Computed values

| crystal | space group | case | method | result | experiment |
|---|---|---|---|---|---|
| Ga2Sc2YN5 | R3m | - | MACE-MPA-0 (machine-learned potential) | elastic stiffness constant C44 77.64 GPa; Hill-averaged Poisson ratio 0.303; polycrystalline P-wave velocity 7.111 km/s; polycrystalline transverse sound velocity 3.778 km/s; Debye temperature derived from elastic moduli 559.6 K | - |
| AlB7P8 | Imm2 | - | PBE+D3(BJ) | ρ_calc 2.227 g/cc; nearest-neighbor distance averaged over all atoms 1.882 Å; lattice parameter a 3.273 Å; lattice parameter b 27.71 Å; lattice parameter c 5.764 Å; mean first-shell distance at the P site 1.886 Å | - |
| ordered Cd0.5Zn0.5S | P3m1 | - | GW (G₀W₀@PBE) | theoretical bandgap energy 2.42 eV | - |
| anatase titanium dioxide | - | biaxially strained by -3% in the (001) plane | DFT (r2SCAN) | cell volume per atom 11.2 Å³/atom | unstrained TiO2 (I41/amd): volume = 11.17 Å³/atom (diffraction) |
| ordered Sc0.25Ga0.5Al0.25N | P-42m | - | SevenNet-l3i5+D3(BJ) (machine-learned potential) | E_f -1.06 eV/atom | - |
| ZrPtGe | F-43m | - | GW (G₀W₀@PBE) | theoretical bandgap energy 1.44 eV | - |
| TaCu3Se2S2 | Cmm2 | +2% (001) biaxial strain, out-of-plane dimension fixed | DFT-PBE | E_strain 6.331 meV per atom; avg. in-plane stress (+ = tension) 1.827 GPa | - |
| Ge3Hf3N8 | R3 | - | DFT-PBE | reciprocal of the direction-averaged inverse hole effective mass 1.700 mₑ | - |